Within r2SCAN meta-GGA, monoclinic PbGeSiO₆ (space group P2, #3) is found to have a volume of 17.6 Å³/atom. In experiments on Mg0.5Zn0.5O (alloy), the band gap is 4.5 eV (film, metastable solid solution). Within HSE06@PBE, orthorhombic MgZnO₂ (space group Pmn2₁, #31) (ε_[010] = +2%, uniaxial) is found to have a calculated band gap of 3.41 eV. tetragonal ThPb₂ (space group P4/nmm, #129) was studied in vdW-DF-cx, where its density of states within about 0.2 eV of the Fermi level equals 0.668 states/eV per atom. monoclinic GeSi₃C₃Sn (space group Pm, #6) (ε_[001] = -0.75%, uniaxial) was studied in PW91, where its density of states within about 0.4 eV of the Fermi level equals 0.077 states/eV per atom. Within PET-OMAD-S (machine-learned potential), orthorhombic W₅MoN₆ (space group Pmm2, #25) (strained +2.25% in shear between [010] and [001]) is found to have an energy relative to the unstrained cell of 1.539 meV/atom and a shear stress of 1.986 GPa. tetragonal HfZrO₄ (HZO) (space group P-4m2, #115) (ε_[001] = +1.6%, uniaxial) was studied in GW (G₀W₀@LDA), where its calculated smallest direct gap equals 6.250 eV. Measurements on PbHfO3 (Pbam) find a volume of 14.12 Å³/atom (diffraction). Within DFT (PBEsol), cubic lead hafnate (space group Pm-3m, #221) is found to have a volume of 13.9 Å³/atom. Within DFT (PBEsol), tetragonal BaGe₄ (space group I4/mmm, #139) is found to have a volume of 23.6 Å³/atom.